We ran HSE on GeSi6C [P3m1] (remark: without LO-TO splitting) and found that its highest phonon wavenumber at q = 0 (without LO–TO splitting) is 663 cm^-1.
We ran vdW-DF-C09 on ZrTi [P-6m2] (periodic 3/3 multilayer) and found that its DOS near EF (about ±0.4 eV) is 1.290 states/eV per atom.
We ran r2SCAN+SOC on TiNb3C4 [Pm-3m] (with the lattice vectors of Nb3CrC4) and found that its calculated energy band gap is 0.00 eV.
When AgLiTe [Pnma] is calculated with r2SCAN+SOC, the atomic volume is 23.6 A^3/atom.
When BaCu2O2 [I4_1/amd] is calculated with LDA, the calculated energy band gap is 1.24 eV.
When Mg4PdAl [I422] is calculated with GGA-PBEsol, the bulk modulus K is 61 GPa.
We ran PET-OMat-S (machine-learned potential) on Hg4SiGe3 [R3m] and found that its ΔHf is 0.27 eV per atom.
When Cd4ZnS3Te2 [R3m] is calculated with GGA-PBEsol, the ΔHf is -0.49 eV per atom.
We ran SCAN+rVV10 on AlIn2GaPSb3 [Pm] and found that its atomic volume is 29.2 A^3/atom.
We ran HSE on wurtzite cadmium(II) selenide [P6_3mc] (+1% equibiaxial strain in (10-10)) (remark: without LO-TO splitting) and found that its highest phonon wavenumber at q = 0 (without LO–TO splitting) is 179 cm^-1.
When LaFAt2 [R3m] is calculated with r2SCAN+D3(BJ), the atomic volume is 33.0 A^3/atom.
When In2AlGaSe4 [Cm] is calculated with HSE, the atomic volume is 28.3 A^3/atom.
We ran GGA-PBEsol on Ti2BC [Amm2] and found that its atomic volume is 9.6 A^3/atom.
We ran SevenNet-0 (machine-learned potential) on dipotassium sulfite [P-3m1] and found that its atomic volume is 18.7 A^3/atom.
When Ba5SrZrO8 [Immm] is calculated with SevenNet-0 (machine-learned potential), the atomic volume is 20.8 A^3/atom.
When SnPbGe2Si8 [P1] (+1.2% biaxial strain in the (010) plane) is calculated with GGA-PBEsol, the atomic volume is 23.1 A^3/atom.
We ran LDA on K2PtH4 [I4/mmm] and found that its calculated energy band gap is 2.50 eV.
When Sc3In2GaN6 [P2/m] is calculated with HSE, the calculated lowest direct bandgap is 1.696 eV.
We ran GGA-PBEsol on RuIrO4 [Cmmm] and found that its bulk modulus K is 293 GPa.
We ran PET-OMat-S (machine-learned potential) on CuIn4 [Pm-3m] and found that its G_Hill is 6.39 GPa, its Hill Young's modulus EH is 18.11 GPa, its C11 is 60.95 GPa, its C12 is 23.86 GPa, its C44 is 2.52 GPa and its ν_VRH is 0.417.
We ran GGA-PBEsol on RbAgPbF6 [P312] (with the lattice vectors of CsAgPbF6) (remark: doubtful) and found that its direction-averaged optical dielectric constant is 2.255 and its directionally averaged long-wavelength refractive index is 1.502.
When Na2CuPS4 [I-42m] is calculated with HSE, the D_calc is 2.523 g/cc, the mean nearest-neighbor separation is 2.261 angstrom, the a is 5.310 angstrom, the lattice parameter c is 12.55 angstrom and the average distance from the P site to its 4 nearest neighbors is 2.054 angstrom.
Measurements on Rb2S (Fm-3m) find a density of 2912 kg/m³ (298 K) and a = 7.665 Å (fluorite or antifluorite type). When antifluorite dirubidium sulfide is calculated with r²SCAN, the D_calc is 2.870 g/cc, the mean nearest-neighbor separation is 3.366 angstrom, the a is 7.774 angstrom and the average distance from the Rb site to its 4 nearest neighbors is 3.366 angstrom.
When Ti3MnFe2 [P4/mmm] (under 2 GPa) is calculated with PET-OMat-S (machine-learned potential) (remark: without LO-TO splitting), the highest phonon wavenumber at q = 0 (without LO–TO splitting) is 363 cm^-1.
We ran mTASK on HfNb3Se6 [R-3] and found that its effective mass of electrons is 0.94 m0.
When Ag2GeSe2Te [Imm2] is calculated with r²SCAN, the DOS near EF (about ±0.2 eV) is 0.039 states/eV per atom.
When Nb2AsP [R3m] (on the lattice of Hf2AsP) is calculated with GGA-PBEsol, the mean nearest-neighbor separation is 2.577 angstrom and the average distance from the Nb site to its 6 nearest neighbors is 2.643 angstrom.
We ran HSE on Ba2Sb [I4/mmm] and found that its ΔHf is -1.02 eV per atom.
As measured, unstrained MgO (Fm-3m) has a volume of 9.31 Å³/atom (296 K, diffraction). We ran rigid-ion Morse (force field) on rock-salt magnesium monoxide (+1% uniaxial deformation along [001]) and found that its atomic volume is 9.6 A^3/atom.
When RbIrS2 [R-3m] is calculated with GGA-PBEsol, the static dielectric constant is 11.3.
We ran r²SCAN on ZrNiCuAl [P-3m1] and found that its atomic volume is 14.9 A^3/atom.
When alpha-CF4 [C2/c] (at 4 GPa) is calculated with r2SCAN+D3(BJ), the calculated energy band gap is 11.11 eV.